Simulation summary

We ran r²SCAN on Ti₃TaRh (C2/m) and found that its volume is 16.2 Å³/atom. When CN₅S₅O₃F (P-1) is calculated with r²SCAN+rVV10, the volume is 14.9 Å³/atom. In the lab, it shows a volume of 15.56 Å³/atom (diffraction). When Sn₂W₃Cl₁₄ (P1) is calculated with r²SCAN+U+rVV10, the volume is 26.8 Å³/atom. When Y7NBr12 (R-3) is calculated with r²SCAN+rVV10, the volume is 27.4 Å³/atom. When DyFe₂Ge₂ (I4/mmm) is calculated with r²SCAN, the volume is 16.6 Å³/atom. In experiments on it, the volume is 16.36 Å³/atom (diffraction). We ran r²SCAN on Pd₄CuIn (C2/m) and found that its volume is 15.2 Å³/atom. When VFe₂Zn (P4/mmm) is calculated with r²SCAN, the volume is 12.5 Å³/atom. We ran r²SCAN on Sc₂TiSi₂ (P4/mbm) and found that its volume is 18.2 Å³/atom. When Cs5GaAs2 (R-3m) is calculated with r²SCAN+rVV10, the volume is 67.1 Å³/atom. We ran r²SCAN+rVV10 on TlPdPaS₃ (Cmcm) and found that its volume is 23.1 Å³/atom. When AcOsH₅ (Cmcm) is calculated with r²SCAN, the volume is 10.8 Å³/atom. We ran r²SCAN+rVV10 on Cu2Br3 (Cc) and found that its volume is 24.2 Å³/atom.